{"formula": "zirconium germanate", "sg": "Cmmm, no. 65", "xc": "r2SCAN", "remark": "without LO-TO splitting", "maximum zone-center phonon frequency (no LO-TO splitting) [cm-1]": 805, "experiment": "ZrGeO4 (I41/a): highest zone-centre phonon = 802 cm⁻¹ (powder, Raman spectroscopy)"}